Calculated properties

With r2SCAN+rVV10, we obtain for rock-salt LaS in Fm3̄m, #225 a shear modulus G of 42 GPa and a Young's modulus E of 109 GPa.

Calculations on hexagonal ZrTi₂N(101̄1) surface in P6₃/mmc, #194 with r2SCAN meta-GGA yield a surface energy σ of 1.99 J/m².

Calculations on antiperovskite Ca3BiN in Pm-3m with HSE06 hybrid DFT yield a theoretical smallest direct gap of 1.03 eV and a bandgap calculated with spin–orbit coupling (SOC) of 0.61 eV.

With r2SCAN meta-GGA, we obtain for rhombohedral Dy₅S₄(101̄10) surface in R3̄m, #166 (remark: on (1 0 −1 10), next to Dy) an Ea(H₂* dissociation, r2SCAN) of 0.04 eV, a r2SCAN energy of H₂ fragments coadsorbed on neighboring sites of -1.74 eV and a r2SCAN transition-state energy for H₂ dissociation of -0.11 eV.

With r2SCAN meta-GGA, we obtain for cubic antiperovskite Ba₃SbN(110) surface a surface energy σ of 0.43 J/m².

Calculations on Na in an interstitial position in orthorhombic Cu₂MoO₄ in Fddd, #70 with the study of a defect (r2SCAN, against HSE06's band edges) yield a defect formation energy at mid-gap under the most favorable growth conditions of 1.98 eV and a ΔEf of the interstitial (EF at mid-gap, μ of the pure element) of -1.02 eV.

With HSE06 hybrid DFT, we obtain for monoclinic Sr₂Cu₂ThS₅ in C2/m, #12 a V/N of 22.6 Å³/atom.

With r2SCAN meta-GGA, we obtain for rhombohedral Ti₃N in R3̄c, #167 (face: (0 0 1), rich: N) a minimum surface energy among (001) terminations at the N-rich end of the chemical potential range of 2.17 J/m² and a Φ of the (001) surface (lowest-energy termination, N-rich limit) of 4.52 eV.

Calculations on orthorhombic Sr₂Ga₂O₅(100) surface in Pbca, #61 with r2SCAN meta-GGA yield a surface energy σ of 1.00 J/m².

Calculations on orthorhombic Ca₃Ir(010) surface in Pnma, #62 with r2SCAN meta-GGA yield an adsorption energy of the undissociated N₂ molecule with the r²SCAN meta-GGA of -0.72 eV.

With an estimate of Ce³⁺'s light (r2SCAN+U ΔSCF and a learned potential's force constants, scaled to measurement), we obtain for yavapaiite-type BaSn(PO₄)₂ an estimated Eem (Ce³⁺, 5d→4f) of 4.06 eV.

Calculations on tetragonal ZrMoN(001) surface in P4/nmm, #129 with the study of adsorption in HSE06+D4 (starting from r2SCAN's structures) yield a CO adsorption energy (HSE06+D4) of -0.77 eV.

Experiment gives SrBi2Ta2O9 (Cmc21) an electron affinity of 3.4 eV (film, XPS). Calculations on Aurivillius-phase SrBi₂Ta₂O₉(100) surface in Cmc2₁, #36 with band alignment in G0W0 (on r2SCAN's bands) yield a G0W0 ionization potential of 8.86 eV, an E_vac − E_CBM (G_0W_0) of 4.74 eV, a VBO for holes coming from CdTe (G₀W₀, most stable face) of 2.57 eV, a limiting band-offset barrier for carriers from CdTe (G₀W₀) of -0.25 eV and a G0W0 conduction band offset relative to CdTe for the most stable surface of -0.25 eV.

Calculations on tetragonal In₂SnBi(001) surface in P4mm, #99 with RPBE yield a surface energy σ of 0.16 J/m².

Calculations on a Ti-on-vanadium substitution in monoclinic V₂O₅ in C2/m, #12 with r2SCAN+rVV10, against HSE06's band edges yield a donor depth below Ec of 1.67 eV, an acceptor charge transition level referenced to the VBM of 1.47 eV and a deepest defect energy level (above the VBM or below the CBM, whichever is closer) of 1.47 eV.

Calculations on tetragonal LaRu₂Si₂N in I4/mmm, #139 with r2SCAN meta-GGA yield a shear modulus G of 68 GPa and a Young's modulus E of 182 GPa.

With r2SCAN+rVV10, we obtain for In2SnI8 in C2/m a ΔHf of -0.56 eV per atom.

Calculations on tetragonal CuZn₂InSe₄ in I4̄2m, #121 with HSE06 hybrid DFT yield a theoretical smallest direct gap of 1.44 eV.

Calculations on the (101) surface of Bi24OsSb7S48 in P1 with r2SCAN+rVV10 yield a surface energy σ of 0.39 J/m².

Calculations on the (001) surface of Mn3Fe13 in Amm2 with r2SCAN meta-GGA yield a surface energy σ of 2.15 J/m².

Calculations on trigonal Ge₃TeSe₂ in P3m1, #156 with r2SCAN+rVV10 yield a V/N of 24.3 Å³/atom.

With a hydrogen-like model (on r2SCAN's band mass), we obtain for Tl on Zn's site in chalcopyrite ZnGeP2 in I-42d (remark: a hydrogen-like estimate) a donor depth below Ec of 0.03 eV and a deepest defect energy level (above the VBM or below the CBM, whichever is closer) of 0.03 eV.

With HSEsol, we obtain for rhombohedral MgCdTeSe in R3m, #160 a magnetic moment of 0.00 μB per atom.

Calculations on the (001) surface of Cu2Sb in P4/nmm with r2SCAN meta-GGA yield an E_vac − EF of 4.57 eV.

With r2SCAN meta-GGA, we obtain for monoclinic YHg₈Cd₇O₁₆(010) surface in C2/m, #12 a surface energy σ of 0.49 J/m².

Experiment gives TbTiSi (P4/nmm) a volume of 20.44 Å³/atom (diffraction). Calculations on TbTiSi in P4/nmm with DFT (PBEsol) yield a V/N of 20.0 Å³/atom.

Calculations on MnGaAl2 in P42/mnm with r2SCAN meta-GGA yield a ΔHf of -0.14 eV per atom.

With r2SCAN+rVV10, we obtain for Pb3O2Br2 in C2/m a bulk modulus of 28 GPa.

Calculations on the (001) surface of BaCrN2 in P4/nmm with the study of adsorption in HSE06 (starting from r2SCAN's structures) yield a DFT-HSE06 adsorption energy of atomic hydrogen of 0.18 eV, a DFT-HSE06 adsorption energy of atomic chlorine of -2.34 eV and a HSE06 adsorption energy of H relative to that of Cl of 2.52 eV.

Calculations on orthorhombic Pt₂PdSi(113) surface in Cmcm, #63 with r2SCAN meta-GGA yield an E_vac − EF of 5.11 eV.

Calculations on tetragonal Ti₆C₂O in P4₂/mnm, #136 with r2SCAN meta-GGA yield a ΔHf of -1.18 eV per atom.

Calculations on hexagonal GaTe in P6₃/mmc, #194 with the study of doping limits (r2SCAN+rVV10, against HSE06's band edges) yield a p-type Fermi-level pinning energy above the valence-band maximum of -1.16 eV.